First-principles data

HSE06 gives LaTaO4 (I41/amd) a theoretical smallest direct gap of 6.184 eV, a shear modulus (Hill average) of 36.84 GPa, a Young's modulus (Hill average) of 100.1 GPa, an elastic constant C11 of 204.6 GPa, an elastic constant C12 of 50.63 GPa and an elastic constant C13 of 77.80 GPa. HSE06 gives wurtzite-stannite Cu₂S₄SnZn ((010) plane strained biaxially by +1.2%) a theoretical smallest direct gap of 1.360 eV, an energy relative to the unstrained cell of 2.106 meV/atom and a mean in-plane stress, positive in tension of 1.505 GPa. WC gives β-CuCNS (R3m) (+0.8% uniaxial strain along [11-20]) a theoretical smallest direct gap of 2.252 eV. Experiment gives CuCNS (rhombohedral beta-CuCNS, R3m) a smallest direct gap of 3.84 eV (film, UV-vis absorption). HSE12 predicts that Mg₃SSe₂ (P3m1) has a theoretical smallest direct gap of 3.968 eV and a hole mass (harmonic mean over directions) of 0.754 m_e. HSE06 predicts that CdPb₅Se₃Te₃ (P3m1) ((112̄0) plane strained biaxially by -1.5%) has a theoretical smallest direct gap of 0.971 eV, a hole mass (harmonic mean over directions) of 0.211 m_e, an energy relative to the unstrained cell of 3.056 meV/atom and a mean in-plane stress, positive in tension of -1.099 GPa. HSE06 predicts that ilmenite-type O₃TiZn (R3̄) (-1% uniaxial deformation along [0001]) has a theoretical smallest direct gap of 4.871 eV, a hole mass (harmonic mean over directions) of 1.355 m_e, an energy relative to the unstrained cell of 0.774 meV/atom and a uniaxial stress, positive in tension of -2.308 GPa. In the lab, unstrained O3TiZn (R-3) shows a band gap of 3.06 eV. HSE06 gives O₈Pb₃Sr₂ (C2/m) a theoretical smallest direct gap of 2.725 eV. r2SCAN+D3(BJ)-ATM predicts that AlLu₂O₆Sc (C2/m) (+3% [010] uniaxial strain, lateral dimensions fixed) has a theoretical smallest direct gap of 4.421 eV. HSE06+D3 gives S₂Se₄W₃ (P3m1) (+0.5% uniaxial deformation along [112̄0]) a theoretical smallest direct gap of 1.221 eV, an energy relative to the unstrained cell of -0.109 meV/atom and a uniaxial stress, positive in tension of 1.064 GPa. MN15-L predicts that Mg₂PbS₃ (P3̄m1) has a theoretical smallest direct gap of 2.718 eV. DD-r2SCANH gives CHI₃ (P6₃) (pressure: 3 GPa) a theoretical smallest direct gap of 3.463 eV. evGW0@r2SCAN gives Ge₂SeTe (Pmn2₁) ((010) plane strained biaxially by +2.4%) a theoretical smallest direct gap of 1.179 eV. HSE06 gives MgCd3Te4 (P-4m2) (on the lattice of MgZn3Te4) a theoretical smallest direct gap of 2.505 eV and a hole mass (harmonic mean over directions) of 0.288 m_e. MS-B86bl predicts that CdO₄SnZn₂ (P2/m) (in the MgSnZn₂O₄ lattice) has a theoretical smallest direct gap of 1.240 eV. B3PW91 predicts that Al₄As₅In₂Sb (P3m1) (pressure: 4 GPa) has a theoretical smallest direct gap of 1.745 eV. PBE0 gives MgPb3Sn2S6 (P3m1) a theoretical smallest direct gap of 1.023 eV.